Calculated properties

Task: estimate the DFT (PBE) result for Ba3In2O6 (space group I4/mmm) (-1.6% (100) biaxial strain).
Answer: average volume per atom 17.6 A^3/atom
Experiment gives unstrained Ba3In2O6 (I4/mmm) a volume of 17.33 Å³/atom (diffraction).

Task: estimate the PET-MAD-S 1.6 (machine-learned potential) result for InGaAl2N4 (space group Pm) (-1.2% (010) biaxial strain).
Answer: average volume per atom 11.7 A^3/atom

Task: estimate the DFT (LDA) result for Ca2Si2S3Te3 (space group C2/m).
Answer: average volume per atom 23.5 A^3/atom

Q: What does DFT (PBEsol) give for Sn2GeSi7 (space group Imm2)?
A: The average volume per atom is 22.8 A^3/atom.

Task: estimate the DFT (PBEsol) result for Mg2FeH6 (space group Fm-3m).
Answer: average volume per atom 7.1 A^3/atom
As measured, it has a volume of 7.38 Å³/atom (diffraction).

Task: estimate the vdW-DF-cx result for GaVAs2I2 (space group Cm).
Answer: average volume per atom 26.4 A^3/atom

Task: estimate the DFT (PBEsol) result for SnSi7 (space group R3).
Answer: average volume per atom 19.3 A^3/atom

Task: estimate the DFT (PBEsol) result for VNbO4 (space group Cmmm) (+2% (001) biaxial strain).
Answer: average volume per atom 11.0 A^3/atom

Task: estimate the vdW-DF2 result for C (space group R-3m).
Answer: average volume per atom 9.2 A^3/atom
In the lab, C (Fd-3m) shows a volume of 5.67 Å³/atom (313 K, diffraction).

Q: What does PET-OMat-S+D3(BJ) (machine-learned potential) give for Al4SeS3 (space group P-3m1) (P-3m1-ordered, unlike-pair fraction 17%)?
A: The average volume per atom is 22.2 A^3/atom.

Q: What does PET-MAD-S 1.6+D3(BJ) (machine-learned potential) give for GeC7 (space group P-43m)?
A: The average volume per atom is 7.1 A^3/atom.

Q: What does DFT (PBE) give for rock-salt GeSe?
A: The average volume per atom is 22.9 A^3/atom.
In experiments on GeSe (Pnma), the volume is 22.91 Å³/atom (diffraction).